DFT results

HSE03 run on tetragonal CaPdGa2Pb [No. 107] finished: lowest ω_opt(Γ) (< 0 if imaginary) = 61.22 cm^-1
r2SCAN+D3(BJ) run on rhombohedral WS2 (remark: without LO-TO splitting) finished: highest Γ-point phonon frequency = 439 cm^-1 [lab value: WS2 (P63/mmc): highest zone-centre phonon = 438.3 cm⁻¹ (powder, 300 K, infrared reflectance)]